Calculated properties

AuLuLi2Cl6 [P-1]
functional: r²SCAN
magnetic moment: 0.00 μB/atom

Os2TaTi [P4/mmm]
functional: PBE
volume: 15.5 Å³ per atom

Pb2NaRbS3 [Cc]
functional: r²SCAN+rVV10
magnetic moment: 0.00 μB/atom

Y2MnS4 [Fd-3m]
functional: r²SCAN
density ρ: 3.52 g/cm3
energy relative to competing phases: 21 meV/atom
E_coh per atom: 5.35 eV per atom
measured: Y2MnS4 (orthorhombic, Cmcm): density 3.975 g/cm³ (X-ray density)

MnCdBi2O6 [R3]
functional: r²SCAN+rVV10
volume: 13.0 Å³ per atom

rhombohedral dichromium triselenide
functional: PBE
density ρ: 5.74 g/cm3
energy relative to competing phases: -13 meV/atom
E_coh per atom: 3.75 eV per atom
D(EF): 0.03 per eV per atom
measured: Cr2Se3 (M (monoclinic, I2/m), C2/m): density 5.84 g/cm³ (X-ray density); Cr2Se3 (phase not stated): cohesive energy 3.47 eV per atom (heats of formation)

CaFe3O6 [C2/m]
functional: r²SCAN
volume: 12.6 Å³ per atom

lanthanum zinc titanate [P2_1/c]
functional: r²SCANh
volume: 12.3 Å³ per atom
measured: volume 12.33 Å³/atom (diffraction)

Na5N8 [I4/mmm]
functional: r²SCAN
magnetic moment: 0.00 μB/atom

ordered CoSeBr0.5Cl0.5 [Pmm2]
functional: r²SCAN+rVV10
remark: the magnetic order is undecided
largest site-resolved magnetic moment: 0.13 μB
Js: 0.00 T
magnitude of the spin polarisation of the Fermi-level density of states: 53 %
energy by which FM order is favored over the best competing order: 2 meV per magnetic atom

Ti2HgB2F2 [P-3m1]
functional: r²SCAN+rVV10
density ρ: 6.73 g/cm3
E_coh per atom: 5.36 eV per atom
D(EF): 0.29 per eV per atom

CoFe3Ti4H [I4mm]
functional: r²SCAN
volume: 12.1 Å³ per atom